DFT results

| crystal | space group | system | method | cell volume per atom [A^3/atom] | expt. |
|---|---|---|---|---|---|
| CsF12Rb3V2 | P-4m2, tetragonal | - | PBE+U | 19.6 | - |
| TiTa4NbC6 | Cm | -3% uniaxial strain along [010] | DFT-PBE | 10.9 | - |
| La3Ge7 | Cmmm | - | DFT-PBEsol | 22.6 | - |
| B2 cobalt monosilicide | - | +1.2% biaxial strain in the (111) plane | PET-OMat-S (machine-learned potential) | 10.9 | - |
| MgZnO2 | R-3m | -1% uniaxial strain along [1-100] | DFT-PBE | 9.9 | - |
| Sc2AlN3 | I4/mmm | - | PET-OMat-S+D3(BJ) (machine-learned potential) | 10.4 | - |
| dolomite-type B2O6SnSr | - | +2% biaxial strain in the (0001) plane | DFT-PBE | 12.5 | unstrained B2O6SnSr (R-3): volume 11.82 Å³/atom (diffraction) |
| CdMgO4Zn2 | Pm, monoclinic | - | DFT-r2SCAN | 12.9 | - |
| AsLi2PZn2 | R3m, rhombohedral | +3.6% biaxial strain in the (0001) plane | DFT-PBE | 17.8 | - |
| Hf2Zr2N3 | R3m | - | DFT-PBE | 13.6 | - |
| ordered Mg0.25Zn0.75O | P3m1, trigonal | +1.5% biaxial strain in the (0001) plane | DFT-PBE | 12.5 | - |
| Y2ScAlN4 | R3m | R3m order with 10% unlike pairs | PET-OMat-S+D3(BJ) (machine-learned potential) | 12.0 | - |
| TlBiSeTe | R3m | -2% biaxial strain in the (0001) plane | DFT-r2SCAN | 32.3 | - |
| manganese titanate-II | - | at 4 GPa | DFT-PBEsol | 10.2 | MnTiO3 (R-3) at ambient pressure: volume 10.89 Å³/atom (diffraction) |
| Ag5CuGe2 | Pm, monoclinic | - | DFT-PBEsol | 16.1 | - |
| CdMnSSe | Cm, monoclinic | -0.5% biaxial strain in the (001) plane | optB88-vdW | 25.6 | - |
| Mo2ReS8Ta | Pmm2, orthorhombic | +1% biaxial strain in the (010) plane | PET-MAD-S 1.6+D3(BJ) (machine-learned potential) | 18.3 | - |
| Br6Cs2CuSb | P4/mmm, tetragonal | - | DFT-PBEsol | 32.3 | - |
| Fe3MnNi2Pt2 | Pmmm, orthorhombic | - | r²SCAN+rVV10 | 12.8 | - |
| ordered TiSi0.75Ge0.25 | P2/m, monoclinic | +1% biaxial strain in the (100) plane | DFT-PBE | 15.2 | - |
| Pb4Pt | Ccce, orthorhombic | - | MACE-MPA-0 (machine-learned potential) | 28.6 | Pb4Pt (P4/nbm): volume 26.55 Å³/atom (diffraction) |
| Ir2MgScY4 | R-3m, rhombohedral | - | SevenNet-l3i5 (machine-learned potential) | 22.7 | - |
| RuPtNi2Ge4 | Pm | -1.2% biaxial strain in the (001) plane | MACE-MPA-0 (machine-learned potential) | 14.9 | - |
| Ta3AlC2 | P63/mmc | - | PET-MAD-S 1.6 (machine-learned potential) | 13.2 | volume 13.18 Å³/atom (293 K, diffraction) |